When AtTl (space group Fm-3m) is calculated with HSE06 hybrid DFT (remark: without LO-TO splitting), the maximum zone-center phonon frequency (no LO-TO splitting) is 38 cm^-1.
When Bi2S2SnTe2 (space group R3m) is calculated with HSE06 hybrid DFT (remark: doubtful: it includes the strain energy of another functional's geometry), the formation energy is -0.28 eV atom⁻¹.
When PtRh3 (space group Pmm2) is calculated with DFT-LDA, the DOS within ~0.2 eV of E_F is 1.758 states/eV per atom and the average v_F is 3.213 10⁵ m/s.
When BrCsO6Pd (space group P312) is calculated with HSE06 hybrid DFT, the mean atomic volume is 16.3 Å³/atom.
We ran PET-OMAD-S (machine-learned potential) on LuBiO3 (space group R-3) and found that its mean atomic volume is 14.8 Å³/atom.
When O8PbSnSrTi2 (space group Cm) is calculated with DFT (PBEsol), the G_VRH is 30.91 GPa, the Young's modulus (Voigt–Reuss–Hill average) is 84.92 GPa, the VRH Poisson's ratio is 0.374, the longitudinal sound velocity v_l (polycrystalline) is 5.131 km s⁻¹ and the v_t (polycrystal) is 2.303 km s⁻¹.
We ran r2SCAN meta-GGA on BiInS2 (space group R3m) and found that its Debye characteristic temperature from elastic data is 159.7 K.
We ran DFT (PBEsol) on rutile (O2Ti) and found that its maximum phonon frequency at Γ (simulation cell) is 795.1 cm^-1.
We ran DFT (PBEsol) on BaSiZn (space group P-6m2) and found that its Debye characteristic temperature from elastic data is 287.1 K.
When AlN3ScY (space group P3m1) (-0.8% axial strain in the [1-100] direction) is calculated with AM05, the calculated energy band gap is 0.20 eV.
We ran r2SCAN meta-GGA on NaO (space group P63/mmc) and found that its lowest zone-center optical phonon frequency (negative if imaginary) is 106.8 cm^-1, its relative permittivity ε_r (electronic contribution, averaged over directions) is 2.467, its mean long-wavelength refractive index is 1.571 and its n_e − n_o is 0.189.
As measured, unstrained O2Te (alpha-O2Te (paratellurite), P41212) has a smallest direct gap of 3.79 eV (powder, diffuse reflectance spectroscopy). We ran HSE06 hybrid DFT on O2Te (space group C2) (ε_biax = +1.5% in the (100) plane) and found that its calculated direct band gap is 4.313 eV.
In the lab, Ni (fcc, Fm-3m) shows a saturation moment per atom of 0.61 μB (0 K). We ran BEEF-vdW on hcp Ni (space group P63/mmc) and found that its magnetic moment per atom is 0.61 μ_B/atom.
We ran vdW-DF-cx on Ta2NbRh (space group P4/mmm) and found that its DOS within ~0.2 eV of E_F is 0.751 states/eV per atom and its average v_F is 4.048 10⁵ m/s.
We ran GW (G0W0 from PBE) on Ba2BrO3Tl (space group P4/nmm) and found that its calculated energy band gap is 0.78 eV.
We ran DFT (PBEsol) on Al2SeSi (space group I-42d) and found that its bulk modulus is 63 GPa.